Simulation summary

Formula  Space group  System  measured  Theory  Result
Sc2Se3  Immm  -0.5% uniaxial strain along [010]  unstrained Sc2Se3 (Fddd): band gap = 2.13 eV  DFT-r2SCAN  theoretical Eg^dir 1.585 eV
F5GeSb  C2/c  -  -  vdW-DF3-opt1  theoretical Eg^dir 2.676 eV
GaLi2Te4Tl  I-4  -2% [001] uniaxial strain  -  DFT-HSE06  theoretical Eg^dir 1.747 eV
AlGa5Sb6  C222  -  -  DFT-HSE06  theoretical Eg^dir 0.941 eV; direction-averaged hole mass mh (harmonic mean) 0.103 m_e
LaRb2S4Sc  P-3m1  -  -  DFT-HSE06  theoretical Eg^dir 3.486 eV
InN2Sc  P3m1  at 4 GPa  -  DD-RSH-CAM  theoretical Eg^dir 2.690 eV
beta-GaSe  -  at 2 GPa  GaSe (P63/mmc) at ambient pressure: smallest direct gap = 1.97 eV (powder, diffuse reflectance)  evGW@r²SCAN  theoretical Eg^dir 2.469 eV
CaCd2K2Te4  C2/m  -  -  DFT-HSE06  theoretical Eg^dir 2.094 eV; direction-averaged hole mass mh (harmonic mean) 0.561 m_e